W2Zr2S5Se3 (space group P3m1) was studied in r2SCAN+rVV10 (remark: doubtful: it includes the strain energy of another functional's geometry), where its energy of formation equals -1.11 eV per atom. GST124 (GeSb2Te4) (space group R3m, no. 160) was studied in MACE-MPA-0 (machine-learned potential) (remark: doubtful: it includes the strain energy of another functional's geometry), where its energy relative to the I-4m2 structure equals -93.59 meV/atom. CoBi2O6 (space group P1) was studied in PBE+U, where its lattice constant a equals 5.061 Å, its lattice constant b equals 8.936 Å and its lattice constant c equals 8.949 Å. Within PBE+D3(BJ), As8Te9 (space group R-3m, no. 166) is found to have a lattice constant a of 4.027 Å, a lattice constant c of 94.85 Å, a density of 6.537 g/cm³, a mean distance to the nearest neighbour of 2.829 Å, a shortest distance from As to its first shell of neighbours of 2.632 Å and a longest distance from As to its first shell of neighbours of 2.965 Å. Within LDA, tungsten trisulfide (WS3) (space group P-421m, no. 113) is found to have a volume of 28.4 Å³ per atom. Within PBE, ZrTa2WC4 (space group Cmmm) (+3% biaxial strain in the (010) plane, other dimensions held) is found to have a mean distance to the nearest neighbour of 2.237 Å, a shortest distance from C to its first shell of neighbours of 2.202 Å and a longest distance from C to its first shell of neighbours of 2.369 Å. Within r2SCAN, SrScB4C4 (space group P4/m, no. 83) (-3% strain along the [110] axis, no transverse cell relaxation) is found to have a density of states within about 0.2 eV of the Fermi level of 0.097 states/eV per atom. TaNbCN (space group P4/mmm, no. 123) (under biaxial strain of +1.2% in the (001) plane) was studied in PBE, where its calculated band gap equals 0.00 eV. Within PBE+D3(BJ), 2H-SnS2 (space group P-3m1) (-1% uniaxial strain along [11-20]) is found to have a static permittivity of 15.6. In the lab, unstrained SnS2 (P-3m1) shows a static permittivity of 17.8 (in the basal plane, infrared reflectivity). La2Pt3Pd3 (space group P-4m2, no. 115) (under biaxial strain of -1% in the (100) plane) was studied in PET-OMAD-S (machine-learned potential), where its energy relative to the unstrained cell equals 3.644 meV/atom and its mean in-plane stress, positive in tension equals -2.254 GPa. Within PBE, TiWRu3Ni3 (space group Pmm2, no. 25) (under biaxial strain of +1.5% in the (100) plane) is found to have a longest distance from Ti to its first shell of neighbours of 2.752 Å and a strain normal to the (100) plane of -1.882 %. Within rev-vdW-DF2, Co6ZrNiGe5 (space group P-6m2, no. 187) is found to have a calculated band gap of 0.00 eV. ordered Ga0.5Sc0.5N (space group P-4m2, no. 115) (lattice parameters set to GaAlN2 values) was studied in WC, where its calculated band gap equals 2.63 eV. CaSi2 (space group I41/amd) was studied in r2SCAN, where its density of states within about 0.2 eV of the Fermi level equals 0.248 states/eV per atom and its energy relative to the R-3m (form 1) structure equals 25.93 meV/atom. Mg3HgSTe3 (space group Pmm2) (+0.5% uniaxial strain along [100]) was studied in PBEsol, where its calculated band gap equals 1.08 eV. Within PBEsol, WReSe4 (space group P-6m2, no. 187) (under 2 GPa) is found to have a density of states within about 0.2 eV of the Fermi level of 0.517 states/eV per atom. GaB4N3As2 (space group Cm, no. 8) was studied in r2SCAN+D3(BJ), where its hole mass (harmonic mean over directions) equals 0.498 m_e. Within PBE0, Li4AuCuSb2 (space group R3m, no. 160) (+3% (0001) biaxial strain, out-of-plane dimension fixed) is found to have a calculated smallest direct gap of 0.931 eV. In4Te2SeS (space group P3m1, no. 156) (-4.5% (0001) biaxial strain, out-of-plane dimension fixed) was studied in PBE+D3(BJ), where its calculated band gap equals 0.38 eV. alpha-cristobalite silica (uniaxially strained by +2% along [001]) was studied in non-SCC DFTB (tight binding), where its volume equals 13.9 Å³ per atom. When unstrained SiO2 (P41212) is measured, the volume is 14.27 Å³/atom (296 K, diffraction). RbLiF2 (space group C2/c) (+0.8% uniaxial strain along [100]) was studied in HSE06@PBE, where its calculated band gap equals 8.62 eV. BiMn2ScO6 (space group R3, no. 146) (under biaxial strain of -2.4% in the (0001) plane) was studied in LDA, where its largest spin moment on one atom equals 4.313 μB. A 2D sheet of zirconium disulfide (ZrS2) (uniaxial Δa/a_0 = +4% at fixed transverse dimensions, with a the shortest lattice vector) was studied in LDA, where its electron affinity equals 5.45 eV. VPdTe2S2 (space group P2/m, no. 10) was studied in r2SCAN, where its mean distance from the V site to its 6 nearest neighbours equals 2.575 Å.